Simulation summary

Co3CuTaTi [R3m] / r²SCAN (remark: doubtful: the cells may be in different spin or electronic states, so their differences needn't come from the stated change) / N(E) within ~0.2 eV of EF: 1.130 states/eV per atom
AlGaIn5P7 [R3m], -1.2% biaxial strain in the (0001) plane / r²SCAN / lattice parameter along the a axis: 4.036 Å / cell parameter along the c axis: 70.66 Å / density ρ: 4.435 g/cm³ / average nearest-neighbour interatomic distance: 2.456 Å / minimum first-shell distance around Al: 2.354 Å / maximum distance from Al to its first-shell neighbors: 2.435 Å
NO2 [P-1], at 4.5 GPa / LDA / GH: 12.92 GPa / VRH Young's modulus: 35.34 GPa / ν_VRH: 0.367
Ge5Pt2SiSr2 [Amm2] / rMS-RPBEl / N(E) within ~0.2 eV of EF: 0.316 states/eV per atom
Cr4Hf2MoTa [Pmmm] / N12 / E_form: 0.26 eV atom⁻¹
Co2ZrSi2 [I4/mmm], +1.5% biaxial strain in the (100) plane / GGA-PBEsol / computed VBM–CBM gap: 0.00 eV
Ge2HfO6Sr [F-43m] / HSE06 / computed direct band gap: 3.721 eV
Pd5PtSn8 [P2/m], +1.2% shear strain between [001] and [010] / SevenNet-l3i5 (machine-learned potential) / strain-induced change in total energy: 0.199 meV per atom / shear stress σs: 0.244 GPa
Hf3S5Te3Zr [P3m1], +2.4% biaxial strain in the (0001) plane / sX-LDA (remark: doubtful: the gap is so narrow that the bands may be crossed or inverted) / computed direct band gap: 0.468 eV
AuIr5 [Cmmm], +2% biaxial strain in the (100) plane, other dimensions held / r²SCAN / average nearest-neighbour interatomic distance: 2.710 Å / minimum first-shell distance around Au: 2.774 Å / maximum distance from Au to its first-shell neighbors: 2.863 Å
CuFSeSr [P4/nmm], +1.5% biaxial strain in the (001) plane, other dimensions held / GGA-PBEsol / computed VBM–CBM gap: 1.15 eV [measured: CuFSeSr (P4/nmm): band gap 2.8 eV (film, UV-vis-NIR optical transmission)]
CaPdP [P63/mmc], +2% biaxial strain in the (10-10) plane / rMS-RPBEl / average volume per atom: 21.0 Å³/atom
In3Ti5 [Cmmm] / PET-OMat-S (machine-learned potential) (remark: without LO-TO splitting) / maximum zone-center phonon frequency (no LO-TO splitting): 242 cm^-1
O3RuSr [Imma], +1% biaxial strain in the (010) plane / r²SCAN / lattice parameter along the a axis: 5.590 Å / b: 7.777 Å / cell parameter along the c axis: 5.686 Å / density ρ: 6.360 g/cm³ / average nearest-neighbour interatomic distance: 2.095 Å / minimum first-shell distance around Ru: 1.977 Å [measured: unstrained O3RuSr (orthorhombic perovskite, Pnma): density 6518 kg/m³]
NpP [Pm-3m] / GGA-PBEsol / compression modulus: 119 GPa
CoPt7 [Fm-3m], no spin / GGA-PBEsol (remark: doubtful) / energy difference ΔE relative to the calculation started from ferromagnetic (FM) order: 507.8 meV per Co atom